Au5GaP (P4/mmm) by r2SCAN meta-GGA => E_f 0.10 eV per atom
Mg2CdGeS4 (Cm), (001) biaxial strain, ε∥ = +3%, ε⊥ = 0 by vdW-DF-C09 (remark: doubtful) => energy relative to the unstrained structure 17.87 meV per atom, mean biaxial stress (tension positive) 4.688 GPa
TiGe3 (Cmcm) by SOGGA (remark: doubtful: it includes the strain energy of another functional's geometry) => E_f -0.35 eV per atom
TiCo2IrSi5 (P3m1) by PET-OMat-S (machine-learned potential) => incompressibility 168 GPa
ordered Ba0.5Sr0.5RuO3 (P63/mmc), at p = 2 GPa by DFT (PBEsol) => electronic density of states near the Fermi level (within about 0.4 eV) 0.590 states/eV per atom
Li2TeCl6 (P-31m), P-31m ordered phase, 33% dissimilar pairs by DFT-LDA => E_f -1.04 eV per atom
BrI (Cmcm) by r2SCAN+D3(BJ) => hole effective mass (harmonic mean over directions) 1.326 m₀
Bi2O2Se (bismuth oxyselenide) (I4/mmm), under uniaxial strain of +1.5% in the [100] direction by LAK => volume 19.7 Å3/atom; vs experiment: unstrained Bi2O2Se (I4/mmm): volume 18.49 Å³/atom (diffraction)
C2H5N7O4 (P21/c), at 1 GPa by r2SCAN+D3(BJ) => a 7.706 angstrom, b 9.776 angstrom, c-axis length 8.380 angstrom, mass per unit volume 2.011 g/cm3, average nearest-neighbor distance 1.179 angstrom, shortest center-to-vertex distance in the N coordination polyhedron 1.023 angstrom
C16H4Cl4N4 (P-1), +1% biaxial strain parallel to (010) by GW (G₀W₀@HSE06) => calculated energy gap 3.36 eV
TiCu3Al8 (C222), at p = 12 GPa by DFT (PBEsol) => volume 14.0 Å3/atom
TaFe (Pm-3m), tetrahedral magnetic structure by DFT (PBEsol) => average nearest-neighbor distance 2.621 angstrom
FeCo4Ni2Pd (Pm) by EAM (force field) (remark: without LO-TO splitting) => highest phonon wavenumber at q = 0 (without LO–TO splitting) 305 cm-1
InGaZnO4 (indium gallium zinc oxide) (R3m) by PET-OMat-S (machine-learned potential) => volume 12.2 Å3/atom
FeCo3 (P-6m2) by MVS => magnetic moment per atom 1.97 μB/atom
SrPdSb (P63/mmc) by RPA@r2SCAN => E_f -0.96 eV per atom
TaSiAs (P3112) by rev-vdW-DF2 => E_f -0.22 eV per atom
Pb2CoSbO6 (Fm-3m) by DFT-LDA => electronic density of states near the Fermi level (within about 0.2 eV) 0.595 states/eV per atom, spin polarization near EF -76.98 %, largest atomic spin magnetic moment 2.718 μB
Hf2NbGeO8 (Cmmm) by MACE-MPA-0 (machine-learned potential) => Voigt–Reuss–Hill shear modulus 85.80 GPa, polycrystalline Young's modulus (Hill) 219.7 GPa, ν (Hill average) 0.280, vL (polycrystal) 6.120 km/s, polycrystalline transverse sound velocity 3.382 km/s, θD from elastic constants 490.0 K
Pb2CdS3 (I4/mmm), +1% biaxial strain parallel to (110) by DFT-LDA => volume 23.5 Å3/atom
Na3VSe4 (Immm) by HSE06 hybrid DFT => calculated smallest direct gap 2.194 eV
TiOF (titanium(III) oxyfluoride) (P41212), lattice fixed to that of VOF by DFT (PBEsol) => largest atomic spin magnetic moment 0.701 μB
Ga3B4N4P3 (R3m), at p = 1.5 GPa by SCAN+rVV10 => calculated energy gap 0.00 eV
La6CuPdAl6Si4 (P-62m) by PET-MAD-S 1.6 (machine-learned potential) => lowest optical-branch frequency at the BZ center (negative for an imaginary mode) 67.66 cm-1
MnFe4 (C2/m), +3.6% biaxial strain parallel to (001) by optB88-vdW => magnetic moment per atom 1.90 μB/atom
ordered Ta0.5Nb0.5VS3 (R3) by DFT (PBEsol) => calculated energy gap 0.00 eV
Ga3B5N6Sb2 (Pm), on the lattice of Al3B5N6Sb2 by r2SCAN+rVV10 (remark: doubtful: a control may not isolate what it is meant to, or may not be quite as described) => average nearest-neighbor distance 1.585 angstrom, average distance from the Ga site to its first coordination shell 1.889 angstrom
ordered Hf0.8Ti0.2SeTe (P3m1), under uniaxial strain of -1.5% in the [1-100] direction by r2SCAN+rVV10 => electronic density of states near the Fermi level (within about 0.4 eV) 0.262 states/eV per atom, energy relative to the unstrained structure 1.601 meV per atom, uniaxial stress σ (positive in tension) -1.292 GPa
hcp elemental tantalum (P63/mmc) by optB88-vdW => electronic density of states near the Fermi level (within about 0.2 eV) 1.322 states/eV per atom
InZnVF6 (P312), spins ferromagnetic by r2SCAN meta-GGA => volume 16.0 Å3/atom
Pb2SnTiO6 (R3m) by DFT-LDA (remark: doubtful: it includes the strain energy of another functional's geometry) => relative energy vs. the Fm-3m polymorph -11.42 meV per atom
W2Mo3Ni (Pmmm) by WC => calculated energy gap 0.00 eV